First-principles data

Crystal; Symmetry; Case; Theory; Remark; Result; lab value
HfZrS2Se2; -; 2D sheet; HSE06@PBE; doubtful; E_vac − E_CBM 4.7 eV; -
HfTaC2; P-4m2; +2% biaxial strain in the (100) plane; PBEsol; -; "c lattice constant 5.013 Å; density 10.67 g/cm³; mean nearest-neighbor separation 2.107 Å; d_min(Ta–first shell) 2.079 Å; distance from tantalum to the furthest atom in its first coordination sphere 2.098 Å; perpendicular strain ε⊥ along the (100) normal -1.729 %"; unstrained Ta0.5Hf0.5C (alloy, rock salt, Fm-3m): density 13.6 g/cm³ (X-ray diffraction)
GeSi2O6; C2; +2% biaxial strain in the (001) plane, other dimensions held; PBEsol; -; "E_strain 1.791 meV per atom; mean biaxial stress (tension positive) 1.480 GPa"; -
SnZnSi2O6; C2/c; +2.25% biaxial strain in the (100) plane; rSCAN; doubtful; harmonic mean of the directional hole effective masses 5.351 m_0; -
hcp nickel; P63/mmc, No. 194; -; PBE; -; "density of states within about 0.2 eV of the Fermi energy 1.963 states/eV per atom; DOS spin polarization near EF -82.89 %; largest single-site spin moment (m_max) 0.686 Bohr magnetons"; Ni (fcc, Fm-3m): ordered moment 0.6 μB (for Ni, 0 K, neutron diffraction)
ScTe2Sb3Se; R3m, No. 160; -; PBE+D3(BJ); -; formation energy -0.2 eV atom⁻¹; -
HgZnSSe; R3m, No. 160; biaxial ε∥ = +3%, (0001) plane; CHGNet 0.3.0 (machine-learned potential); -; volume per atom 25 Å^3/atom; -
Ca4IBr7; Cm, No. 8; -; PBEsol; -; formation energy -2.1 eV atom⁻¹; -
Sn2GeTe3S2Se; P3m1, No. 156; -; PBE+D3(BJ); -; formation energy -0.2 eV atom⁻¹; -
rutile SnO2; P42/mnm; -; AM05; -; volume per atom 12 Å^3/atom; volume 11.92 Å³/atom (diffraction)
copper scandium aluminum oxide (Cu2ScAlO4); C2/m, No. 12; lattice parameters set to Cu2InAlO4 values; PBE; doubtful; harmonic mean of the directional hole effective masses 6.204 m_0; -
GeSi3O8; C2/m, No. 12; -2.4% (001) biaxial strain, out-of-plane dimension fixed; PBEsol; -; "mean nearest-neighbor separation 1.750 Å; d_min(O–first shell) 1.735 Å; distance from oxygen to the furthest atom in its first coordination sphere 1.872 Å"; -
cadmium zinc oxide (CdZn2O3); Imm2, No. 44; biaxial ε∥ = -1.5%, (001) plane; PET-MAD-S 1.6 (machine-learned potential); -; "E_strain 1.287 meV per atom; mean biaxial stress (tension positive) -1.089 GPa"; -
Cu3In2AlO6; P-3m1; -1% biaxial strain in the (10-10) plane; PBEsol; -; volume per atom 12 Å^3/atom; -
Na2Mn2PAs; P4mm, No. 99; ISPIN = 1; r2SCAN; -; density of states within about 0.4 eV of the Fermi energy 0.786 states/eV per atom; -
Fe-Co-Pt-Ni compound Fe4CoPtNi4; Pm, No. 6; biaxial ε∥ = +4.5%, (001) plane; PBE; -; net spin moment 1.6 μB per atom; -
gallium mononitride; -; -; PBE0; -; calculated Eg 3.7 eV; band gap 3.39 eV (2H, direct)
Ga5Al2SbAs6; R3m; at 8 GPa; PBEsol; -; "lattice parameter along the a axis 3.925 Å; c lattice constant 67.49 Å; density 5.388 g/cm³; mean nearest-neighbor separation 2.390 Å; d_min(As–first shell) 2.377 Å; distance from arsenic to the furthest atom in its first coordination sphere 2.394 Å"; -
double perovskite Cs2KInF6; -; +1.5% [110]/[001] shear strain; PBE; -; "E_strain 0.179 meV per atom; τ_shear 0.169 GPa"; -
manganese vanadium aluminum oxide (MnVAlO4); Imma, No. 74; -; r2SCAN; -; net spin moment 0.0 μB per atom; -
LaZnPO; P4/nmm, No. 129; -; PBE; -; lowest zone-center optical phonon frequency (negative if imaginary) 59.38 cm^-1; -
Cr2MoO9; Cmmm; -; PW91; -; formation energy -1.5 eV atom⁻¹; -
gallium aluminum nitride (Ga3AlN4); P3m1, No. 156; under uniaxial strain of +1.6% in the [0001] direction, other dimensions fixed; PBEsol+D3; -; calculated smallest direct gap 2.195 eV; Ga3AlN4 (alloy, P63mc): band gap 3.95 eV (film, 106 nm, 300 K, spectroscopic ellipsometry)
Ba3ZrTi2O9; P4mm; +3% uniaxial strain along [100]; MACE-MPA-0 (machine-learned potential); -; volume per atom 14 Å^3/atom; -